{"compound": "orthorhombic iron disulphide", "system": "+1.6% uniaxial strain along [001]", "method": "PBE0", "computed band gap Eg [eV]": 2.9}
{"compound": "Sn2CSiO8", "space_group": "C2", "system": "+1% biaxial strain in the (100) plane", "method": "HSE06@PBE", "computed band gap Eg [eV]": 4.2}
{"compound": "chromium orthovanadate", "space_group": "Cmmm", "system": "started as P2/m", "experiment": "CrVO4 (Cmcm): optical gap = 2.62 eV (from a Tauc plot for direct transitions, at room temperature, by optical absorption, on a pressed polycrystalline pellet)", "method": "hybrid DFT (HSE06)", "computed band gap Eg [eV]": 0.0}
{"compound": "LiCaSb", "space_group": "P4/nmm", "system": "+1% biaxial strain in the (001) plane", "method": "hybrid DFT (HSE06)", "computed band gap Eg [eV]": 1.5}